When ordered CuCl0.5Br0.5 [No. 156] is calculated with GFN1-xTB (tight binding), the average electron effective mass is 0.37 m_0.
We ran DFT (PBE) on TiSiO4 [C2] and found that its theoretical E_gap is 3.84 eV.
When wurtzite ZnO [No. 186] (uniaxially strained by +2% along [11-20]) is calculated with HSE06@PBE, the theoretical E_gap is 2.41 eV. In experiments on unstrained ZnO (P63mc), the band gap is 3.2 eV (bulk).
When Ge11Sn [Cm] is calculated with DFT (r2SCAN), the mean distance d_avg of the 4 nearest atoms from the Sn site is 2.594 Å.
We ran PET-MAD-S 1.6 (machine-learned potential) on Cd2TiSnO6 [R3] (-1.6% biaxial strain in the (0001) plane) and found that its volume per atom is 12.2 A^3/atom.
When CoCu3 [No. 65] (+3% biaxial strain parallel to (001)) is calculated with AM05, the theoretical E_gap is 0.00 eV.
We ran PET-OMat-S (machine-learned potential) on TiNbAl6 [No. 12] and found that its bulk elastic modulus is 115 GPa.
When InBNAs [P3m1] is calculated with DFT (r2SCAN), the theoretical E_gap is 0.00 eV.
When ordered PbSe0.6Te0.4 [No. 12] ((0001)-plane biaxial strain: -2.4%, cell clamped out of plane) is calculated with r2SCAN0, the theoretical smallest valence-to-conduction band gap at the same k-point is 1.496 eV.
When FeAlTiO5 [Cmc21] is calculated with PBE+U, the maximum spin magnetic moment on a single atom is 4.310 μB.
When a 2D slab of MoSnS4 is calculated with DFT (PBEsol), the mean nearest-neighbour (NN) spacing is 2.429 Å, the vertical height h between the lowest and highest atoms is 2.861 Å, the length of lattice vector a is 3.409 Å, the b is 6.429 Å and the mean distance d_avg of the 6 nearest atoms from the Mo site is 2.413 Å.
We ran DFT (PBE) on vacancy-ordered double perovskite Cs2MoCl6 (remark: doubtful) and found that its maximum spin magnetic moment on a single atom is 1.337 μB.
When cubic Laves phase ZrW2 (uniaxially strained by +1.2% along [111]) is calculated with EAM (force field), the E(ε) − E(0) is 2.157 meV atom⁻¹ and the σ (uniaxial, tension positive) is 3.103 GPa.
We ran DFT (LDA) on AgCu2Al3 [No. 42] and found that its theoretical E_gap is 0.00 eV.
When Ti4AlN3 [No. 194] (+1% biaxial strain parallel to (0001)) is calculated with GFN1-xTB (tight binding), the lowest Γ-point phonon frequency excluding acoustic modes (imaginary reported as negative) is 57.90 cm-1.
When 4H-SiC (-1.2% biaxial strain parallel to (0001)) is calculated with DFT (r2SCAN), the theoretical E_gap is 2.54 eV. Experimentally, unstrained SiC (4H polytype, P63mc) has a band gap of 3.26 eV.